Within DFT-PBEsol, defect chalcopyrite cadmium gallium selenide (+2% biaxial strain parallel to (110)) is found to have a mean electron mass of 0.13 m_e. In the lab, unstrained CdGa2Se4 (I-4) shows an electron mass of 0.14 m_e (single crystal, 13 K, analysis of measured exciton spectra).
tin dioxide (SnO₂) (space group I4/m, No. 87) (uniaxial strain ε = -0.8% along [001]) was studied in DFT-PBE, where its mean electron mass equals 0.30 m_e. Measurements on unstrained SnO2 (rutile, P42/mnm) find an electron mass of 0.24 m_e.